First-principles data

HSE03 predicts that Ag2Se (P212121) (remark: doubtful: the step to a band edge, which was taken from another method's bands, may not hold here) has a computed band gap of 0.00 eV. Experiment gives it a band gap of 0.07 eV (approximate).
PBEsol predicts that ordered Sn0.75Si0.25O2 (C2/m) has a computed band gap of 1.27 eV.
GW (G0W0 from PBE) gives ordered Mg0.5Hg0.5S (P-4m2) a computed band gap of 1.91 eV.
r2SCAN predicts that a (010)-oriented BiSb3Se3Te3 surface (Cm) (slab thickness = 8.3 Å) has a computed band gap of 1.12 eV.
HSE06 predicts that a (110)-oriented ordered K0.5Rb0.5Au surface (Fm-3m) (slab thickness = 14.5 Å) has a computed band gap of 0.66 eV.
GW (G0W0 from PBE) gives AlIn2GaAs2P2 (Cmm2) a computed band gap of 1.28 eV.
HSE06@PBE gives a (10-10) film of AlAs (about 14 Å thick, with N for the outermost As) a computed band gap of 1.71 eV.
r2SCANh gives a nanosheet of B2PN a computed band gap of 2.62 eV.
r2SCAN predicts that a (010)-oriented copper silver sulfide surface (Pnma) (slab thickness = 5.9 Å) has a computed band gap of 1.75 eV. Measurements on bulk AgCuS (room-temperature orthorhombic (beta), Cmc21) find a band gap of 0.9 eV (optical diffuse reflectance).
HSEsol gives a (010)-oriented ScGaAlN3 surface (Imm2) (slab thickness = 8.8 Å) a computed band gap of 3.16 eV.
r2SCAN+rVV10 predicts that a (110)-oriented zinc-blende Si0.5Ge0.5 surface (slab thickness 7.9 Å, H-passivated) has a computed band gap of 1.45 eV. As measured, Si0.5Ge0.5 (alloy, amorphous) has an optical gap of 1.43 eV (film, hydrogenated a-Si,Ge:H, about 50 at.% Ge, magnetron sputtered, Tauc plot).
HSE06@PBE predicts that a (11-20)-oriented trigonal lithium metaniobate surface (slab thickness = 5.1 Å) has a computed band gap of 5.50 eV. In the lab, bulk LiNbO3 (R3c) shows a band gap of 4.0 eV (approximate value).